Computed values

Compound; Space group; measured; Functional; Remark; Result
monoclinic SnRhTe; P21/c, monoclinic; -; r2SCAN; -; "gap slope with pressure 5.4 meV/GPa; theoretical gap slope with log volume -0.54 eV; theoretical least direct gap slope with log volume -0.52 eV; hydrostatic bulk modulus 101 GPa"
monoclinic VIrO5; C2/c, monoclinic; -; r2SCAN; -; "largest spin moment within a sphere 0.29 μB; mean spin splitting in the top 1 eV of filled states 0.030 eV; mean spin splitting in the bottom 1 eV of empty states 0.016 eV; largest spin polarisation of a current 25 %"
BaCr2As2; I4/mmm; Debye temperature 268 K (ThCr2Si2 type tetragonal, calorimetric, specific heat); r2SCAN; metallic, and in good metals electrons carry most of the heat; "electronic thermal conductivity by Wiedemann Franz at 300 K (PBEsol) 11 W/(m K); bulk over shear modulus 1.82; longitudinal sound speed 4.07 km/s; transverse sound speed 2.29 km/s; mean sound speed 2.55 km/s; Debye temperature 268 K; minimum lattice thermal conductivity 0.60 W/(m K)"
orthorhombic Nb3Sc2Ge3; Amm2, orthorhombic; -; r2SCAN; -; "electrons per atom (filled shells, Sc 3d) 1.9; band centre from the Fermi level (filled shells, Sc 3d) -1.75 eV; electrons per atom (filled shells, Nb 4d) 4.3; band centre from the Fermi level (filled shells, Nb 4d) -2.25 eV; electrons per atom (filled shells, Ge 4s) 1.3; band centre from the Fermi level (filled shells, Ge 4s) -9.21 eV"
hexagonal Al8BeMg3O16; P63mc, hexagonal; density 3.61 g/cm³ (taaffeite, mean specific gravity of gem material); r2SCAN; -; "energy above hull 0.0 meV/atom; cohesive energy 6.22 eV/atom; density 3.59 g/cm³"
tetragonal Rh5Y4La; P4/mmm, tetragonal; -; r2SCAN; -; "interband ε2 (0.5 eV) 73; interband ε2 (0.75 eV) 44; interband ε2 (1 eV) 33; interband ε2 (1.25 eV) 23; interband ε2 (1.5 eV) 16; interband ε2 (2 eV) 10"
Nb3N2; R-3c; -; r2SCAN; -; "plasma frequency 3.83 eV; rms Fermi velocity 3.65 ×10⁵ m/s; resistivity times mean free path 12.9 ×10⁻¹⁶ Ω m²; lowest plasma frequency 3.70 eV; highest plasma frequency 4.08 eV; resistivity times mean free path along best axis 11.4 ×10⁻¹⁶ Ω m²"
cubic FeNi3S4; P-43m, cubic; -; r2SCAN; -; "elastic constant (C11) 108 GPa; elastic constant (C12) 27.3 GPa; elastic constant (C44) 19.3 GPa"
tetragonal SnBe2SiP4; I-4, tetragonal; -; r2SCAN; -; "field gradient Vzz (Sn) -0.78 ×10²¹ V/m²; field gradient's asymmetry (Sn) 0.00; field gradient Vzz (Si) 0.53 ×10²¹ V/m²; field gradient's asymmetry (Si) 0.00; field gradient Vzz (P) -7.24 ×10²¹ V/m²; field gradient's asymmetry (P) 0.68"
K4AuBrCl2; P2/m; -; r2SCAN+rVV10; -; "nearest neighbours (K–Cl) 3.13 Å; nearest neighbours (K–Br) 3.25 Å; nearest neighbours (K–Au) 3.27 Å"
B2 MgTb; -; -; r2SCAN; -; "interband ε2 (3 eV) 9.3; interband ε2 (5 eV) 4.7"
tetragonal InPd2Li; I4/mmm, tetragonal; -; r2SCAN; -; "mean Bader charge (Li) 0.86 e; mean Bader charge (Pd) -0.69 e; mean Bader charge (In) 0.52 e"
tetragonal Sr2AlTaO6 (strontium aluminum tantalate); P4/mmm, tetragonal; -; r2SCAN; -; bulk modulus 186 GPa
hexagonal AlCo3Zr2; P63/mmc, hexagonal; -; r2SCAN; -; "quadrupole coupling size (Co) 24.9 MHz; highest NQR line (Co) 5.00 MHz; field gradient Vzz (Al) -1.19 ×10²¹ V/m²; field gradient's asymmetry (Al) 0.00; quadrupole coupling size (Al) 4.23 MHz; highest NQR line (Al) 1.27 MHz"
tetragonal Sn2InAuBa; I4mm, tetragonal; -; r2SCAN; -; "colour CIELAB (L*) 79; colour CIELAB (a*) 1; colour CIELAB (b*) 1; colour CIELAB (C*) 1"
rhombohedral ZnCaAsCl; R-3m, rhombohedral; -; r2SCAN+rVV10; -; distance to the next valence band 0.00 eV